Calculated properties

formula & symmetry & case & observed & functional & remark & bulk elastic modulus [GPa] \\
\hline
ordered Mg$_{0.8}$Zn$_{0.2}$Se$_{0.2}$Te$_{0.8}$ & #119 & on the lattice of Cd4ZnSeTe4 & - & PET-OMAD-S (machine-learned potential) & - & 35 \\
V$_{2}$ScB$_{6}$ & #191 & P6/mmm order with 42% unlike pairs & - & PBEsol & - & 261 \\
Al$_{5}$Ru$_{4}$Ni & #156 & - & - & PET-OMat-S (machine-learned potential) & - & 151 \\
LuOF & #166 & - & - & r2SCAN & - & 160 \\
LiRbTeBr$_{4}$Cl$_{2}$ & #5 & - & - & PBEsol & - & 12 \\
Al4GaN5 & I-4m2 & - & - & r2SCAN & - & 209 \\
rutile WO$_{2}$ & - & - & - & PBEsol & - & 314 \\
Cu$_{2}$SrGeSb$_{2}$ & #164 & - & - & PET-MAD-S 1.6 (machine-learned potential) & - & 50 \\
CaIr2Al7 & I4/mmm & - & - & r2SCAN & - & 99 \\
Al$_{2}$CuNi & #67 & - & - & PBEsol & - & 149 \\
Mg2TaN3 & C2/c & - & - & PBEsol & - & 156 \\
rock-salt ZnO & #225 & - & bulk modulus 191 GPa (powder, 300 K, X-ray P-V-T Birch-Murnaghan fit) & LDA+U & - & 216 \\
Co$_{4}$RuIrSc$_{2}$C$_{2}$ & #139 & - & - & PET-OMat-S (machine-learned potential) & - & 209 \\
CuLaF$_{6}$ & #148 & - & - & SevenNet-l3i5 (machine-learned potential) & doubtful: it relaxed to a cell whose proportions differ from the given one's by over 8% & 10 \\
Zr$_{2}$HfBa$_{3}$Sb$_{6}$ & #12 & - & - & SevenNet-0 (machine-learned potential) & - & 50 \\
CuCo$_{4}$Sc$_{5}$ & #123 & - & - & SevenNet-0 (machine-learned potential) & - & 128 \\